First-principles data

| Crystal | Symmetry | Case | Theory | Remark | Result | expt. |
|---|---|---|---|---|---|---|
| Mg2STe | I-42d, #122 | - | HISS | - | calculated smallest valence-to-conduction band gap at the same k-point 3.770 eV | - |
| TiV3B4 | Cm, #8 | - | MACE-MPA-0 (machine-learned potential) | - | G_VRH 191.3 GPa; isotropic Young's modulus in the Voigt–Reuss–Hill (VRH) scheme 469.0 GPa; highest Γ-point phonon frequency of the simulation cell 702.7 1/cm; energy relative to the composition-weighted average of VB and TiB in their Cmcm forms -18.91 meV atom⁻¹; ν (Hill average) 0.226; longitudinal acoustic velocity (polycrystalline average) 10.06 km/s | - |
| Pu (010) surface | Fddd, #70 | 4.1 Å film | DFT (PBEsol) | - | mean density of states in a window of roughly ±0.2 eV centred on EF 3.698 states/eV per atom | - |
| InSn3 | I4/mmm, #139 | - | v2-sregTM | - | mean density of states in a window of roughly ±0.2 eV centred on EF 0.484 states/eV per atom; mean carrier speed at the Fermi energy 12.38 10⁵ m/s | - |
| Mo12PtSi3 | Pmmm | neutral C interstitial, 32-atom cell | r2SCAN meta-GGA | - | maximum host-atom displacement Δr_max 0.379 angstrom | - |
| Al6C3N2 | R-3m, #166 | - | HSE06 hybrid DFT | - | calculated widest band gap in the vicinity of the Fermi level 0.448 eV; calculated HOMO-LUMO energy gap ΔEHL 0.448 eV | - |
| BaMgIn3Ga | P3m1 | - | DFT-LDA | doubtful: it includes the strain energy of another functional's geometry | formation enthalpy -0.34 eV/atom | - |
| rock-salt PbTe | - | Pb-site Pt (PtPb), 1 in 16 | DFT (PBEsol) | doubtful | net spin magnetisation per cell 0.497 μB; max. atomic spin moment ms 0.102 μB | - |
| PtZn3 | Pmmn | Au substituting for Pt, 1 in 8 | r2SCAN meta-GGA | - | mean density of states in a window of roughly ±0.4 eV centred on EF 0.260 states/eV per atom | - |
| InSb | P4/nmm, #129 | - | OFR2 | - | volume 28.2 Å³/atom | InSb (F-43m): volume = 33.85 Å³/atom (diffraction) |
| Hf2Co2In (100) surface | P4/mbm, #127 | 3.5 Å film | r2SCAN meta-GGA | - | surface energy per unit area 1.91 J/m2 | - |
| chalcopyrite CdGeP2 | I-42d, #122 | - | TASK | - | median photon energy of the optical transitions 4.829 eV | - |
| MgScZr2 | P4mm, #99 | - | PET-MAD-S 1.6 (machine-learned potential) | without LO-TO splitting | highest phonon wavenumber at q = 0 (without LO–TO splitting) 221 1/cm | - |
| TiTa6W5 | Immm | - | optB86b-vdW | - | mean density of states in a window of roughly ±0.4 eV centred on EF 0.919 states/eV per atom | - |
| Zn3Tl2Se6 | R3, #146 | - | BEEF-vdW | - | volume 27.9 Å³/atom | - |
| Ru2PtCuAl2 (110) surface | P4/mmm, #123 | 4.3 Å film | vdW-DF-cx | - | workfunction 4.53 eV | - |
| LaRh6Ge4 | P-6m2, #187 | Ge-site Si (SiGe) (9-fold site), 12.5% Si | r2SCAN meta-GGA | - | mean density of states in a window of roughly ±0.4 eV centred on EF 0.382 states/eV per atom | - |
| Na2Ca2C3O9 | Amm2, #38 | C-site Ge (GeC) (site 1 of 2), 1 in 6 | MS0 | - | calculated widest band gap in the vicinity of the Fermi level 3.904 eV; calculated HOMO-LUMO energy gap ΔEHL 3.904 eV | undoped Na2Ca2C3O9 (Amm2): optical gap = 6.05 eV (powder, UV cutoff edge in diffuse reflectance) |
| IrCo2Pt (11-20) surface | R-3m, #166 | 6.6 Å film | DFT (PBEsol) | - | surface energy per unit area 2.67 J/m2 | - |
| CuGa2Te4 | P-42m | - | r2SCAN meta-GGA | - | length of lattice vector a 5.768 angstrom; c-axis lattice parameter 6.209 angstrom; density 5.735 g/cm^3; average nearest-neighbor distance ⟨dNN⟩ 2.591 angstrom; average distance d_avg from Ga to the 4 nearest atoms 2.630 angstrom | - |
| IrCo2AgAl4 (11-20) surface | R-3m, #166 | 10.4 Å film | r2SCAN meta-GGA | - | workfunction 4.88 eV | - |
| FeCuSb2O6 | R3, #146 | - | r2SCAN meta-GGA | doubtful: a reported test of magnetic order or of stability may not show what is said of it | max. atomic spin moment ms 4.008 μB | - |
| SnGeSi2Se8 | C2, #5 | neutral Se vacancy (VSe) (site 3 of 4), 48-atom cell, from the pure elements | r2SCAN meta-GGA | - | E_f 1.68 eV | - |
| LaNiSb | P6_3/mmc, #194 | - | mBEEF | - | mean density of states in a window of roughly ±0.4 eV centred on EF 0.507 states/eV per atom | - |
| CoPtCuAl5 | P4mm | (110) surface, 10.0 Å film | r2SCAN+rVV10 | - | mean density of states in a window of roughly ±0.2 eV centred on EF 0.350 states/eV per atom; spin polarisation of the electronic states near the Fermi level 2.75 %; max. atomic spin moment ms 1.191 μB | - |
| Co5Ni2Al7 | P-1, #2 | neutral Ni vacancy (VNi), 28-atom cell | r2SCAN+rVV10 | doubtful | mean density of states in a window of roughly ±0.4 eV centred on EF 0.328 states/eV per atom; spin polarisation of the electronic states near the Fermi level 7.94 %; net spin magnetisation per cell 2.085 μB; max. atomic spin moment ms 0.974 μB | - |
| HfNb2Si2 (100) surface | P4/mbm, #127 | 13.6 Å film | HISS+SOC | - | workfunction 4.07 eV | - |
| V2Al3 | P4132 | (110) surface, 9.4 Å film | DFT (PBEsol) | - | mean density of states in a window of roughly ±0.2 eV centred on EF 0.850 states/eV per atom | - |
| InAlSe3 | R3m | sheet, 1 layer | HSEsol | doubtful | EA 5.18 eV | - |
| β-MoSi2 | - | - | DFT (PBEsol) | - | volume 13.3 Å³/atom | MoSi2 (I4/mmm): volume = 13.42 Å³/atom (diffraction) |
| CrGe (10-10) surface | P6/mmm, #191 | 14.3 Å film | PET-OMat-S (machine-learned potential) | - | surface energy per unit area 1.65 J/m2 | - |
| Ni6Ge2Si (10-10) surface | P-62m, #189 | 22.2 Å film | DFT (PBEsol) | - | mean density of states in a window of roughly ±0.2 eV centred on EF 0.440 states/eV per atom | - |